Simulation summary

DFT (LDA) run on SrPbZn2O2S2 in P3m1 finished: electron effective mass = 0.27 m_0
DFT-PBEsol run on TiHf2NbO8 in Cmmm finished: atomic volume = 11.8 Å3/atom
DFT-r2SCAN run on ordered In0.125Ga0.375Al0.5Sb in C2, No. 5 finished: direction-averaged hole mass mh (harmonic mean) = 0.125 m_0
DFT-HSE06 run on Ca2YAu2AgIn3 in Cm, Hf substituting for Ca, 1 in 6 finished: average DOS within approximately ±0.4 eV of the Fermi level = 0.365 states/eV per atom
DFT-HSE06 run on MgHfBi in P4/nmm, (100) surface, 4.3 Å film (remark: doubtful: it includes the strain energy of another functional's geometry) finished: surface energy = 1.16 J/m2
DFT-PBEsol run on CuSbTe in Pnma, No. 62 finished: formation energy from the elements = 0.00 eV per atom
r2SCAN+rVV10 run on tin(II) selenide in I4/m, No. 87, (110) slab, 12.1 Å thick finished: EA = 3.94 eV; vs observed: SnSe (orthorhombic (GeS-type, Pnma)): electron affinity 4.03 eV ((100) face, photoemission plus optical absorption)
mBEEF run on SrPt3Al2 in P6/mmm, Sn substituting for Al, 1 in 12 finished: average DOS within approximately ±0.4 eV of the Fermi level = 0.285 states/eV per atom
r2SCAN+SOC run on Sr2AgCu3P4 in P-4m2, No. 115, neutral Ag interstitial, 30-atom host supercell finished: average DOS within approximately ±0.4 eV of the Fermi level = 0.309 states/eV per atom
DFT-PBEsol run on ZrPtGa2 in Pnma, No. 62, (001) slab, 14.8 Å thick finished: workfunction = 4.00 eV
OFR2 run on IrRhCuSi in F-43m, neutral Ir vacancy, 32-atom cell finished: average DOS within approximately ±0.4 eV of the Fermi level = 0.453 states/eV per atom
DFT-PBEsol run on Zr3CoGe2 in Pnma, No. 62, (100) slab, 5.3 Å thick finished: surface energy = 1.91 J/m2